DFT results

ZrTiC2 [P4/mmm, no. 123] by GGA-PBEsol => cell volume per atom 11.4 Å^3/atom
Zn4CdMg3O8 [Pm, no. 6], +1.2% equibiaxial strain in (001) by SevenNet-0 (machine-learned potential) => strain energy per atom 1.889 meV per atom, average in-plane stress (tensile positive) 1.959 GPa
AuPTe2O8 [P2, no. 3] by LDA (remark: doubtful) => average electron effective mass 1.20 m₀
rutile RuO2, +2% equibiaxial strain in (001) by PET-OMAD-S (machine-learned potential) => strain energy per atom 9.983 meV per atom, average in-plane stress (tensile positive) 7.715 GPa
Ni4Si3Ge [Pm, no. 6], -1.5% equibiaxial strain in (001) by GGA-PBE => density of states N(E) averaged over approximately EF ± 0.2 eV 0.317 states/eV per atom, strain energy per atom 4.493 meV per atom, average in-plane stress (tensile positive) -3.817 GPa
Co2Ni2SiGe [P3m1] by MS2 => density of states N(E) averaged over approximately EF ± 0.2 eV 0.482 states/eV per atom, electron spin polarization in an energy window around EF -14.39 %, largest local magnetic moment (spin contribution) 1.242 μ_B
Sc4Al3N7 [R-3m], -2% biaxial strain in the (0001) plane by GGA-PBEsol => average electron effective mass 0.30 m₀
NbSF2 [P4/mmm, no. 123], under biaxial strain of -4.5% in the (001) plane, other dimensions fixed by MS2 => calculated E_gap 0.00 eV
cubic perovskite CdCsF3 [Pm-3m, no. 221], -1% equibiaxial strain in (001) by GGA-PBEsol => lowest zone-center optical phonon frequency (negative if imaginary) 79.28 cm^-1
BaCaH4 [Pmn21] by SevenNet-l3i5 (machine-learned potential) => cell volume per atom 15.1 Å^3/atom
TiWO4 [Cmmm, no. 65] by GGA-PBEsol => cell volume per atom 10.8 Å^3/atom
Gd2Ni12As4P3 [P-6] by PBE+U => ΔHf -0.62 eV/atom
K2ZnSiSe4 [I-4] by PBE+D3(BJ)+U => hole eff. mass (directional harmonic avg.) 0.766 m₀
GeBi4Te7 [P-3m1, no. 164], uniaxially strained by -1.5% along [1-100] by GFN1-xTB (tight binding) => cell volume per atom 28.8 Å^3/atom
rutile GeO2, under biaxial strain of +2% in the (001) plane, other dimensions fixed by GGA-PBEsol => calculated lowest direct bandgap 0.846 eV; vs expt.: unstrained GeO2 (rutile, P42/mnm): band gap 4.68 eV (10 K, optical absorption)
Hg2Mn3O8 [C2/m] by CHGNet 0.3.0 (machine-learned potential) => Hill shear modulus 22.89 GPa, Hill-averaged Young's modulus 62.49 GPa, ν_VRH 0.365, speed of sound (longitudinal, polycrystalline) 3.897 km s⁻¹, polycrystalline transverse sound velocity 1.797 km s⁻¹, θD^el 259.7 K
GaIn2Sc2N5 [R3m, no. 160], uniaxially strained by +1% along [0001] by GGA-PBEsol => hole eff. mass (directional harmonic avg.) 0.446 m₀, strain energy per atom 1.250 meV per atom, uniaxial tensile stress (negative in compression) 3.551 GPa
BeTeO4 [I-4], +5.4% shear strain between [100] and [001] by GGA-PBEsol (remark: without LO-TO splitting) => highest phonon wavenumber at q = 0 (without LO–TO splitting) 812 cm^-1
Sb4S3Te3 [C2/m, no. 12] by PET-OMat-S+D3(BJ) (machine-learned potential) => lowest zone-center optical phonon frequency (negative if imaginary) -28.02 cm^-1
Cu8Ni3Co [Pm-3m, no. 221] by revPBE => net magnetization 0.15 Bohr magnetons per atom
Zr3HfO8 [P2, no. 3] by SevenNet-0 (machine-learned potential) => cell volume per atom 12.8 Å^3/atom
BiSb3Se3Te3, sheet, +3% uniaxial strain in its plane, at right angles to a shortest lattice vector by HSE06@PBE => calculated lowest direct bandgap 1.376 eV
wurtzite AlSb by GGA-PBE => cell volume per atom 30.0 Å^3/atom; vs expt.: AlSb (F-43m): volume 28.86 Å³/atom (diffraction)
TiNb2HfO8 [Cmm2, no. 35], +1.5% equibiaxial strain in (010) by LAK => net magnetization 0.17 Bohr magnetons per atom